rutile-type iridium oxide
functional: LAK
density of states within about 0.2 eV of the Fermi energy: 0.485 states/eV per atom

sodium iron arsenide [P4/nmm]
functional: r2SCAN meta-GGA
density of states within about 0.2 eV of the Fermi energy: 0.734 states/eV per atom
largest on-site spin moment: 2.650 Bohr magnetons
lab value: ordered moment 0.17 μB (for Fe)

TaMo₃N₄ [R3̄m], pressurized to 1.5 GPa
functional: DFT-LDA
density of states within about 0.2 eV of the Fermi energy: 0.629 states/eV per atom

TiTa [Cmmm], -1.2% axial strain in the [100] direction
functional: rSCAN
density of states within about 0.2 eV of the Fermi energy: 1.661 states/eV per atom
average Fermi velocity: 3.616 10⁵ m/s

CuVOTe [P4/nmm], under biaxial strain of +1% in the (001) plane
functional: DFT (PBE)
density of states within about 0.2 eV of the Fermi energy: 0.510 states/eV per atom
spin polarization near E_F: 73.06 %
largest on-site spin moment: 1.837 Bohr magnetons

NaCuInS₃ [Imm2]
functional: TPSS
density of states within about 0.2 eV of the Fermi energy: 0.400 states/eV per atom

HfZr₂CN₂ [I4mm], +2.4% biaxial strain in (001), no Poisson relaxation
functional: r2SCAN meta-GGA
density of states within about 0.2 eV of the Fermi energy: 0.272 states/eV per atom

WMo [P2₁/m]
functional: BLYP
density of states within about 0.2 eV of the Fermi energy: 0.571 states/eV per atom
average Fermi velocity: 6.971 10⁵ m/s

zirconium diselenide [Fm3̄m]
functional: PW91
remark: doubtful
density of states within about 0.2 eV of the Fermi energy: 0.507 states/eV per atom

CaCu5-type SrCu₅, under biaxial strain of +1.5% in the (0001) plane
functional: DFT (PBEsol)
density of states within about 0.2 eV of the Fermi energy: 0.457 states/eV per atom

PtPdIr₂Si₄ [Pm]
functional: DFT (PBEsol)
density of states within about 0.2 eV of the Fermi energy: 0.154 states/eV per atom

tungsten mononitride [P6₃mc]
functional: r²SCAN+rVV10
density of states within about 0.2 eV of the Fermi energy: 0.663 states/eV per atom
average Fermi velocity: 4.027 10⁵ m/s

LuCo₂GeSi [I4mm]
functional: RPBE
density of states within about 0.2 eV of the Fermi energy: 0.564 states/eV per atom

NaCd₂ [Fd3̄m]
functional: WC
density of states within about 0.2 eV of the Fermi energy: 0.338 states/eV per atom

Ni₄AuCuSn₂ [Amm2], +0.5% axial strain in the [100] direction
functional: WC
density of states within about 0.2 eV of the Fermi energy: 0.592 states/eV per atom

Cu₄In₃Sn [Pmm2], +2% axial strain in the [100] direction
functional: DFT (PBE)
density of states within about 0.2 eV of the Fermi energy: 0.346 states/eV per atom
total energy per atom referenced to zero strain: 1.036 meV atom⁻¹
stress along the uniaxial loading direction (positive for tension): 0.770 GPa